DFT results

NaTe (R3m, no. 160)
functional: evGW0@r2SCAN
theoretical smallest direct gap: 1.722 eV

TiZrSb (I4/mmm, no. 139)
functional: DFT-PBEsol
D(E) averaged from about 0.4 eV below to about 0.4 eV above EF: 0.899 states/eV per atom
maximum phonon frequency at Γ (simulation cell): 270.4 cm⁻¹

orthorhombic perovskite MgTiO3 (Pnma, no. 62)
functional: DFT-HSE06
theoretical smallest direct gap: 4.045 eV
lab value: MgTiO3 (R-3): band gap = 3.7 eV (298 K)

NaSrRhF6 (P312)
functional: DFT-PBEsol
remark: without LO-TO splitting
top zone-centre optical mode: 534 cm⁻¹

La3YO (Pm-3m, no. 221)
functional: DFT-r2SCAN
electron-phonon resistivity at 300 K: 37.4 micro-ohm cm

Zn4SeS2Te (I-4, no. 82), +2% biaxial strain parallel to (100)
functional: DFT-r2SCAN
unit-cell parameter c: 11.47 Å
mass density: 4.857 g cm⁻³
average distance from each atom to its closest neighbor: 2.409 Å
minimum first-shell distance around S: 2.361 Å
longest S bond length in the first coordination shell: 2.380 Å
(100) out-of-plane strain: -2.349 %

NbNiRhAl3 (I4/mmm)
functional: DFT-PBEsol
volume: 13.8 Å3/atom

ZrNbSb (I4/mmm, no. 139)
functional: TM
formation enthalpy: -0.66 eV/atom

MgZn2O3 (I4/mmm, no. 139), (001) biaxial strain, ε∥ = +2.25%, ε⊥ = 0
functional: DFT (LDA)
theoretical smallest direct gap: 2.360 eV
lab value: MgZn2O3 (alloy, P63mc): band gap = 3.99 eV (film, optical transmission)

Ga2Al3N5 (Imm2)
functional: PBEsol+D3(BJ)
remark: doubtful: it includes the strain energy of another functional's geometry
formation enthalpy: -1.12 eV/atom

Sr4HfPbO8 (P2/m, no. 10)
functional: DFT-r2SCAN
theoretical bandgap energy: 2.36 eV

HfPdCu4 (F-43m, no. 216)
functional: DFT-PBEsol
formation enthalpy: -0.34 eV/atom

CsKHgO2 (I4mm)
functional: LAK
theoretical bandgap energy: 2.30 eV

Zr2CN4 (P-3m1, no. 164)
functional: DFT-r2SCAN
theoretical bandgap energy: 2.33 eV

MoSi2C3 (Imm2, no. 44)
functional: DFT-PBEsol
formation enthalpy: 0.24 eV/atom

TiAu2Al (P6_3/mmc, no. 194)
functional: rev-vdW-DF2
D(E) averaged from about 0.2 eV below to about 0.2 eV above EF: 0.672 states/eV per atom